Computed values

Calculations on tetragonal Zr2PtAg (P4/mmm, No. 123) (in the Zr2PtCu lattice) with PET-OMat-S (machine-learned potential) yield a lowest zone-centre optic mode frequency (negative when imaginary) of 92.19 cm^-1.
With HSE06, we obtain for tetragonal CsLiCdF4 (P4/mmm, No. 123) a computed bandgap of 4.98 eV.
With GGA-PBE, we obtain for monoclinic Na2CoSnO4 (C2/m, No. 12) ((001)-plane biaxial strain: +2%, cell clamped out of plane) a max. atomic spin moment ms of 2.506 μB, an energy difference ΔE with respect to the unstrained lattice of 6.464 meV per atom and an average in-plane stress (σxx + σyy)/2 (tensile > 0) of 4.167 GPa.
Calculations on h-BN (P63/mmc) with r2SCAN+rVV10 (remark: doubtful) yield a hole effective mass (harmonic mean over directions) of 1.008 m_0.
With optB88-vdW, we obtain for trigonal ordered MoSe1.5Te0.5 (P-3m1, No. 164) a V/N of 22.9 A^3/atom.
Calculations on BiNi (P63/mmc) (on the lattice of BiPd) with r2SCAN+rVV10 yield a mean density of states in a window of roughly ±0.2 eV centred on EF of 0.697 states/eV per atom, a Fermi-surface average of vF of 5.713 10⁵ m/s and a max. atomic spin moment ms of 0.005 μB.
With MACE-MPA-0+D3(BJ) (machine-learned potential), we obtain for cubic ordered AlSb0.75As0.25 (P-43m, No. 215) a lowest zone-centre optic mode frequency (negative when imaginary) of 68.10 cm^-1.
With PBE+D3, we obtain for A-type lutetium sesquioxide (P-3m1, No. 164) (remark: without LO-TO splitting) a highest phonon wavenumber at q = 0 (without LO–TO splitting) of 524 cm^-1. In experiments on Lu2O3 (Ia-3), the highest zone-centre phonon is 612 cm⁻¹ (Raman).